Simulation summary

When ClOTi (No. 59) is calculated with DFT (LDA), the volume is 15.2 Å³/atom. Experiment gives it a volume of 17.14 Å³/atom (diffraction).
We ran r2SCAN+rVV10 on scheelite-type BaO<sub>4</sub>W and found that its volume is 16.5 Å³/atom.
When tetragonal BaO<sub>3</sub>Ti (No. 99) is calculated with revTPSS, the volume is 12.9 Å³/atom. Experimentally, it has a volume of 12.81 Å³/atom (298 K, diffraction).
When BaLa<sub>2</sub>In<sub>2</sub>Se<sub>7</sub> (barium lanthanum indium selenide) (No. 55) is calculated with r2SCAN0, the volume is 27.9 Å³/atom.
We ran r2SCAN+D3 on In2Te3 (Imm2) and found that its volume is 36.2 Å³/atom. Experiment gives In2Te3 (F-43m) a volume of 35.18 Å³/atom (diffraction).
We ran r2SCAN+D3 on pyrite-type OsSe<sub>2</sub> and found that its volume is 17.6 Å³/atom. As measured, it has a volume of 17.52 Å³/atom (diffraction).
When Cs2CdGe3S8 (P212121) is calculated with HSEsol, the volume is 29.1 Å³/atom. Experiment gives Cs2CdGe3S8 (P212121) a volume of 28.32 Å³/atom (293 K, diffraction).
When C-type Dy<sub>2</sub>O<sub>3</sub> is calculated with PBE0, the volume is 14.9 Å³/atom. In the lab, Dy2O3 (Ia-3) shows a volume of 15.01 Å³/atom (diffraction).
When Si is calculated with DFT (r2SCAN), the volume is 20.2 Å³/atom. In experiments on Si (Fd-3m), the volume is 20.02 Å³/atom (diffraction).
We ran DFT-PBEsol on YbAgGe (P-62m) and found that its volume is 19.9 Å³/atom. Experimentally, it has a volume of 19.81 Å³/atom (diffraction).
We ran r2SCAN+D3 on hexagonal GaInO<sub>3</sub> (No. 194) and found that its volume is 11.4 Å³/atom. When it is measured, the volume is 11.42 Å³/atom (diffraction).
We ran DFT-PBE on CdGe<sub>2</sub>Na<sub>2</sub>Se<sub>6</sub> (No. 9) and found that its volume is 29.1 Å³/atom. As measured, it has a volume of 27.11 Å³/atom (296 K, diffraction).